Within DFT (r2SCAN), AlPt₃Y₂ (#166) is found to have an atomic volume of 18 A^3/atom. Yb₂BO₃F (#38) was studied in DFT (r2SCAN), where its atomic volume equals 13 A^3/atom. Ti₂K₃F₉ (#150) was studied in r2SCAN+U, where its atomic volume equals 16 A^3/atom. Within DFT (r2SCAN), UPSe (#129) is found to have an atomic volume of 22 A^3/atom. As measured, it has a volume of 21.30 Å³/atom (diffraction).